Computed values

Calculations on Y2Hf2O5S2 (I4/mmm) with DFT-r2SCAN yield an atomic volume of 16.4 Å^3/atom.
With DFT-r2SCAN, we obtain for monoclinic Ag2CdSiSeS3 (Cm) an atomic volume of 23.0 Å^3/atom.
Calculations on Ga2Te3 (Cc) with r2SCAN+rVV10 yield an atomic volume of 31.2 Å^3/atom.
Calculations on BaAgNiF6 (C2) with r2SCAN+U yield an atomic volume of 16.6 Å^3/atom.
With r2SCAN+U, we obtain for trigonal Ta2MoO6 (P-31m) an atomic volume of 11.9 Å^3/atom.
Calculations on spinel CdCr2Se4 (Fd-3m) with DFT-r2SCAN yield an atomic volume of 22.6 Å^3/atom. In experiments on it, the volume is 22.07 Å³/atom (diffraction).
Calculations on CaInF5 (C2/c) with DFT-r2SCAN yield an atomic volume of 16.1 Å^3/atom.
With DFT-r2SCAN, we obtain for orthorhombic Cs2Li14Pb3O14 (Immm) an atomic volume of 11.5 Å^3/atom.